r²SCAN+U predicts that CuAlSiO$_4$ in R3 has a formation energy of -2.63 eV/atom.

r²SCAN+rVV10 gives GeSe (germanium selenide) in C2/m a formation energy of -0.20 eV/atom. Experiment gives GeSe (Pnma) a formation enthalpy of -50.3 kJ/mol (298.15 K).

HSE06 predicts that LaGeSbO$_6$ in P312 has a formation energy of -2.23 eV/atom.

r²SCAN predicts that InTaO$_3$ in R$\bar{3}$ has a formation energy of -2.43 eV/atom.

r²SCAN predicts that LuBr$_3$ (lutetium bromide) in R$\bar{3}$c has a formation energy of -2.03 eV/atom.

r²SCAN gives YTaRu$_4$Sn$_2$ in I4$_1$/amd a formation energy of -0.48 eV/atom.

r²SCAN+rVV10 predicts that Hf$_2$OS$_3$ in Pnma has a formation energy of -2.26 eV/atom.

r²SCANh gives Pb$_4$TiSn$_2$TeO$_{13}$ in P2$_1$ a formation energy of -1.75 eV/atom.

r²SCAN gives NaZnSnBi in P212121 a formation energy of -0.17 eV/atom.

r²SCAN predicts that ThCr2Si2-type LaCo2Si2 in I4/mmm has a formation energy of -0.65 eV/atom.

revTPSS gives MnZrSe2 in P-6m2 a formation energy of -0.91 eV/atom.

r²SCANh predicts that Sc2WO6 in P321 has a formation energy of -3.21 eV/atom.

r²SCAN+U predicts that Ag3VO4 in C2/c has a formation energy of -1.21 eV/atom.

r²SCAN predicts that PbNd3Sn3TaO14 in P3121, No. 152 has a formation energy of -2.71 eV/atom.

HSE06 predicts that Ni2InO4 in R-3m has a formation energy of -1.32 eV/atom.

r²SCAN+rVV10 predicts that hexagonal neodymium hydroxide has a formation energy of -2.11 eV/atom. Experiment gives Nd(OH)3 (P63/m) a formation enthalpy of -1413 kJ/mol (hexagonal, 298 K).

r²SCAN+rVV10 predicts that LaAcO$_2$Te in Cmcm has a formation energy of -3.33 eV/atom.

r²SCAN predicts that Be$_2$SiO$_4$ (beryllium silicate) in R$\bar{3}$ has a formation energy of -3.01 eV/atom. In the lab, it shows a formation enthalpy of -512.5 kcal/mol (phenacite, 298 K).

r²SCAN+rVV10 predicts that RuN$_3$F$_2$ in C2/m has a formation energy of -0.85 eV/atom.

HSE06 predicts that K$_2$Hg$_2$Cd$_4$TeSe$_6$ in P4$_2$nm has a formation energy of -0.75 eV/atom.

revTPSS gives Mo2CuAl5 in P-4m2 a formation energy of -0.31 eV/atom.

r²SCAN+rVV10 gives karrooite (magnesium dititanate) a formation energy of -3.34 eV/atom. In experiments on MgTi2O5 (Cmcm), the formation enthalpy is -2509 kJ/mol, or -3.251 eV/atom (298 K, NIST-JANAF thermochemical tables).

r²SCAN gives Si$_{19}$C$_4$ in P$\bar{4}$3n a formation energy of 0.19 eV/atom.

r²SCAN gives TiO$_2$ (titanium dioxide) in P2/m a formation energy of -3.26 eV/atom. In the lab, TiO2 (rutile, P42/mnm) shows a formation enthalpy of -944.75 kJ/mol (298 K).